ZnTiH₆ (Fm-3m, no. 225); DFT-PBEsol; formation energy: 0.35 eV per atom
Ti₄ReSe₈ (C2/m, no. 12); PET-OMat-S (machine-learned potential); lowest zone-centre optic mode frequency (negative when imaginary): 95.62 cm^-1
2H-tantalum(IV) sulfide (P6₃/mmc, no. 194), ε_biax = +0.5% in the (0001) plane; r²SCAN+D3(BJ); cell volume per atom: 19.4 Å³/atom; vs observed: unstrained TaS2 (P63/mmc): volume 19.18 Å³/atom (diffraction)
Pt₂Ag₃ (I4/mmm, no. 139); optB88-vdW; formation energy: 0.01 eV per atom